Simulation summary

PBE gives sigma-phase AlTa2 an E_form of -0.3 eV/atom. As measured, it has a formation enthalpy of -0.118 eV/atom (298 K, Knudsen effusion mass spectrometry). r2SCAN gives smithsonite (zinc carbonate) an E_form of -1.6 eV/atom. Experiment gives it a formation enthalpy of -812.78 kJ/mol, or -1.6848 eV/atom (298.15 K). PBE predicts that ilmenite-type nickel titanate has a spin moment at the Ni site of 1.50 μB. Experiment gives it an ordered moment of 2.2 μB (trigonal, for Ni, 4.2 K). vdW-DF2 predicts that EuGa2Se4 (Fddd) has a theoretical E_gap of 0.0 eV. SCAN gives fluorite cadmium fluoride a polycrystalline shear modulus G of 35.9 GPa, a Young's modulus of a randomly oriented polycrystal of 97.4 GPa, an isotropic Poisson's ratio of 0.357, a stiffness matrix element C11 of 192 GPa, a stiffness matrix element C12 of 74.5 GPa and a stiffness matrix element C13 of 74.5 GPa. Measurements on CdF2 (Fm-3m) find a shear modulus of 33 GPa, a Poisson's ratio of 0.36 (fluorite, 295 K, Hill average of single-crystal constants, ultrasonic pulse), a C11 of 186 GPa (fluorite, single crystal, 300 K, ultrasonic) and a C12 of 67 GPa (cubic). PBE+D3 gives silver (Ag) a stiffness matrix element C33 of 136 GPa, a stiffness matrix element C44 of 53.7 GPa and a stiffness matrix element C66 of 53.7 GPa. Measurements on Ag (Fm-3m) find a C44 of 46.12 GPa (300 K, adiabatic). optB88-vdW gives FeCaSi2O6 hedenbergite a stiffness matrix element C33 of 244 GPa, a stiffness matrix element C44 of 52.3 GPa and a stiffness matrix element C66 of 67.0 GPa. PBE0 gives CsCl-type ruthenium aluminide an average volume per atom of 13 A^3/atom. In the lab, it shows a volume of 13.39 Å³/atom (diffraction).